* AlCuAu2 [Cmmm, orthorhombic], in the Pd2CuAl lattice: LDA N(E) within ~0.2 eV of E_F 0.253 states/eV per atom, Fermi velocity averaged over the Fermi surface 10.93 10⁵ m/s
* Pb2SnSTe2 [P3m1], at 1.5 GPa: r2SCAN calculated band gap 0.52 eV
* Al2GeS [I-42d, tetragonal], (110) biaxial strain, ε = -1.5%: HSE06 lattice parameter a 5.555 Å, c 11.16 Å, ρ 3.061 g cm⁻³, average nearest-neighbour interatomic distance 2.399 Å, minimum first-shell distance around Ge 2.405 Å, longest Ge bond length in the first coordination shell 2.417 Å
* RhLi2O2F [P-3m1, trigonal]: SevenNet-0 (machine-learned potential) formation energy per atom -1.79 eV atom⁻¹
* GeSe2 [I41/amd]: AM05 (remark: without LO-TO splitting) highest optical phonon frequency at Γ 160 cm⁻¹
* Al3NiTa2 [P63/mmc, hexagonal]: LDA (VWN) N(E) within ~0.4 eV of E_F 0.460 states/eV per atom
* In5P3AsSb [Cm, monoclinic], +2.25% equibiaxial strain in (001), other strain components zero: r2SCAN min. optical phonon freq. at Γ (imag. as negative) 46.61 cm⁻¹
* Ga3PN2 [Cmc21, orthorhombic]: HSE06 ρ 5.355 g cm⁻³, average nearest-neighbour interatomic distance 2.031 Å, lattice parameter a 10.23 Å, cell length b 5.873 Å, c 5.535 Å, mean distance between the phosphorus site and the 4 closest atoms 2.330 Å
* Pb2CdS2Se [P-3m1]: HSE06 calculated band gap 1.18 eV
* In3CuSc3Si2 [P-62m, hexagonal]: PET-OMAD-S (machine-learned potential) Hill-averaged shear modulus G_H 42.00 GPa, VRH Young's modulus 109.2 GPa, elastic tensor component C11 142.9 GPa, elastic tensor component C12 80.11 GPa, elastic tensor component C13 59.31 GPa, elastic tensor component C33 140.2 GPa
* InCdPS [R3m, rhombohedral], -2.4% [0001] uniaxial strain: HSE06 calculated min. direct gap 1.666 eV
* BiMgBaF [P4/nmm, tetragonal]: AM05 mean atomic volume 26.4 Å3/atom
* Ca3SiO [Imma, orthorhombic], (001) biaxial strain, ε = -1%: HSE06 min. optical phonon freq. at Γ (imag. as negative) 19.31 cm⁻¹
* Ag4KCsRb2Se4 [C2/m, monoclinic], in the Rb2CsKAg4Te4 lattice: PET-OMat-S (machine-learned potential) min. optical phonon freq. at Γ (imag. as negative) 26.03 cm⁻¹
* PdCa2 [I4/mmm, tetragonal]: SevenNet-0 (machine-learned potential) Hill-averaged shear modulus G_H 13.06 GPa, VRH Young's modulus 33.73 GPa, elastic tensor component C11 55.59 GPa, elastic tensor component C12 21.26 GPa, elastic tensor component C13 15.99 GPa, elastic tensor component C33 34.02 GPa
* TaAl2C3 [P-3m1, trigonal], (10-10) biaxial strain, ε = -2%: WC N(E) within ~0.2 eV of E_F 0.299 states/eV per atom
* SrCa3Zn2 [P4mm]: r2SCAN N(E) within ~0.2 eV of E_F 0.779 states/eV per atom, direction-averaged Drude plasma frequency 4.078 eV, Drude ħω_p (ab-plane component) 4.134 eV, bare c-axis plasma frequency ω_p,c 3.964 eV, ρ_0λ averaged over transport directions 17.16 10⁻¹⁶ Ω m², in-plane ρ_0 × λ (⊥ c) 16.79 10⁻¹⁶ Ω m²
* α-quartz GeO2 [P3121]: r²SCAN+D3(BJ) calculated min. direct gap 4.295 eV [observed: band gap = 6.6 eV (hexagonal, quartz type)]
* Ti2CS [R3m, rhombohedral]: PBEsol+DMFT maximum dynamically screened moment of a d shell in the paramagnetic state 0.050 μ_B, largest instantaneous d-shell moment m_inst 1.550 μ_B, quasi-particle mass in units of the bare band mass 1.113
* cubic perovskite strontium ferrate(IV), (110) biaxial strain, ε = -3%: SevenNet-0 (machine-learned potential) (remark: without LO-TO splitting) highest optical phonon frequency at Γ 534 cm⁻¹ [observed: unstrained SrFeO3 (cubic perovskite, Pm-3m): highest zone-centre phonon = 559 cm⁻¹ (300 K, far-infrared ellipsometry)]
* PNO2Cl6 [C2/m, monoclinic]: rVV10 (remark: doubtful) harmonic mean of the directional hole effective masses 2.700 m0
* titanium disulfide [P42/mnm, tetragonal]: LDA N(E) within ~0.2 eV of E_F 0.154 states/eV per atom
* BiLu2AsO8 [C2, monoclinic], in the Lu2BiSbO8 lattice: PBEsol (remark: without LO-TO splitting) highest optical phonon frequency at Γ 773 cm⁻¹
* Al3Au6Nb2Ta [Cmmm, orthorhombic]: LDA N(E) within ~0.4 eV of E_F 0.504 states/eV per atom
* Ag2Sr2SeTeF2 [P4mm, tetragonal]: HSE06 calculated min. direct gap 1.908 eV
* Pd2Si [P-62m]: HSE06 mean atomic volume 14.0 Å3/atom [observed: volume = 13.94 Å³/atom (diffraction)]
* VMg3O4 [P2/c, monoclinic], -3.6% equibiaxial strain in (100), other strain components zero: HSE06 average nearest-neighbour interatomic distance 2.036 Å, minimum first-shell distance around Mg 2.016 Å, longest Mg bond length in the first coordination shell 2.077 Å
* alpha-PtO2 [P-3m1]: PET-MAD-S 1.6+D3(BJ) (machine-learned potential) min. optical phonon freq. at Γ (imag. as negative) 496.6 cm⁻¹
* Al3Ir2Rh [P4/mmm, tetragonal]: HSE06 (remark: doubtful: it includes the strain energy of another functional's geometry) formation energy per atom -1.24 eV atom⁻¹
* W5Ta3 [Im-3m, cubic]: HSE06 (remark: doubtful: it includes the strain energy of another functional's geometry) formation energy per atom -0.09 eV atom⁻¹
* InMn2AgTe4 [I-42m, tetragonal]: r²SCAN+SOC largest local spin magnetic moment μ_spin 4.359 μ_B, largest absolute orbital contribution to an atom's magnetic moment 0.017 μ_B
* CaAl2P2 [R-3m]: r2SCAN min. optical phonon freq. at Γ (imag. as negative) 125.6 cm⁻¹, directionally averaged lattice thermal conductivity κ_L at 300 K 19.97 W/(m·K), lattice contribution to the thermal conductivity normal to the c axis at 300 K 21.27 W/(m·K), lattice thermal conductivity parallel to c (300 K) 17.37 W/(m·K), isotopically pure lattice thermal conductivity κ_pure at 300 K, averaged over x, y and z 20.36 W/(m·K)